We ran PET-OMat-S (machine-learned potential) on TiMo2N3 (P-6m2) (remark: without LO-TO splitting) and found that its highest Γ-point phonon frequency is 571 cm⁻¹. We ran SevenNet-l3i5 (machine-learned potential) on Ni2CoHfSi4 (Pm) (remark: without LO-TO splitting) and found that its highest Γ-point phonon frequency is 467 cm⁻¹. When Ti2SnPbO6 (P4/mmm) is calculated with GGA-PBEsol (remark: without LO-TO splitting), the highest Γ-point phonon frequency is 711 cm⁻¹. We ran r²SCAN on Ga2InAsSb2 (I-4m2) (remark: without LO-TO splitting) and found that its highest Γ-point phonon frequency is 239 cm⁻¹. We ran GGA-PBE on CuAu-type InCuSe2 (under uniaxial strain of +3% in the [001] direction) (remark: without LO-TO splitting) and found that its highest Γ-point phonon frequency is 197 cm⁻¹. As measured, unstrained InCuSe2 (I-42d) has a highest zone-centre phonon of 212 cm⁻¹ (unpolarised far-infrared reflectivity). When cubic perovskite KNiF3 (Pm-3m) (+0.75% biaxial strain in the (001) plane) is calculated with GGA-PBE (remark: not the ground state; without LO-TO splitting), the highest Γ-point phonon frequency is 382 cm⁻¹. Experiment gives unstrained KNiF3 (Pm-3m) a highest zone-centre phonon of 448 cm⁻¹ (at room temperature, by infrared reflectivity). When zinc-blende Si0.5Ge0.5 (+2.4% biaxial (110) strain at constant perpendicular cell length) is calculated with PET-OMAD-S (machine-learned potential) (remark: without LO-TO splitting), the highest Γ-point phonon frequency is 386 cm⁻¹. In the lab, Si0.5Ge0.5 (diamond-type random alloy, Fd-3m) shows a highest zone-centre phonon of 490 cm⁻¹ (film, 300 K, Raman scattering). We ran SevenNet-l3i5 (machine-learned potential) on TiYLa2O6 (P3m1) (remark: without LO-TO splitting) and found that its highest Γ-point phonon frequency is 568 cm⁻¹. We ran PBE+D3 on a nanosheet of SbInSe2Te (strained +0.5% along both in-plane axes) (remark: without LO-TO splitting) and found that its highest Γ-point phonon frequency is 189 cm⁻¹. We ran PBE+D3(BJ) on InBNAs (P-6m2) (remark: without LO-TO splitting) and found that its highest Γ-point phonon frequency is 723 cm⁻¹. When ordered InP0.5As0.5 (I-42d) is calculated with GFN1-xTB (tight binding) (remark: without LO-TO splitting), the highest Γ-point phonon frequency is 336 cm⁻¹. When Ag2Cu3AuSn2 (Pm) is calculated with MACE-MPA-0 (machine-learned potential) (remark: without LO-TO splitting), the highest Γ-point phonon frequency is 160 cm⁻¹. When rock-salt TaC is calculated with GGA-PBE (remark: without LO-TO splitting), the highest Γ-point phonon frequency is 538 cm⁻¹. When WRu (Cmmm) (on the lattice of WMo) is calculated with PET-MAD-S 1.6 (machine-learned potential) (remark: without LO-TO splitting), the highest Γ-point phonon frequency is 166 cm⁻¹. We ran LDA on Na2KPS4 (I-42m) (in the KAg2PS4 lattice) (remark: without LO-TO splitting) and found that its highest Γ-point phonon frequency is 571 cm⁻¹. We ran MACE-MPA-0 (machine-learned potential) on AuCuSnBi (P2/m) (remark: without LO-TO splitting) and found that its highest Γ-point phonon frequency is 173 cm⁻¹. We ran GGA-PBEsol on Be4CdSe5 (I-4m2) (remark: without LO-TO splitting) and found that its highest Γ-point phonon frequency is 579 cm⁻¹. When ZnPb2Cl6 (I4/mmm) is calculated with GGA-PBE (remark: without LO-TO splitting), the highest Γ-point phonon frequency is 267 cm⁻¹. When ordered LaGaPSb0.5As0.5 (Pmm2) is calculated with SevenNet-0 (machine-learned potential) (remark: without LO-TO splitting), the highest Γ-point phonon frequency is 291 cm⁻¹. When CsCl-type CoBe is calculated with GGA-PBEsol (remark: without LO-TO splitting), the highest Γ-point phonon frequency is 545 cm⁻¹. We ran PET-MAD-S 1.6 (machine-learned potential) on Li3Al (I4/mmm) (remark: without LO-TO splitting) and found that its highest Γ-point phonon frequency is 409 cm⁻¹. We ran SevenNet-0 (machine-learned potential) on Zn3SSeTe (P3m1) (remark: without LO-TO splitting) and found that its highest Γ-point phonon frequency is 258 cm⁻¹. When IrLaGe3 (I4mm) (under 2 GPa pressure) is calculated with MACE-MPA-0 (machine-learned potential) (remark: without LO-TO splitting), the highest Γ-point phonon frequency is 252 cm⁻¹. When rock-salt VN (Fm-3m) is calculated with GGA-PBE (remark: without LO-TO splitting), the highest Γ-point phonon frequency is 370 cm⁻¹.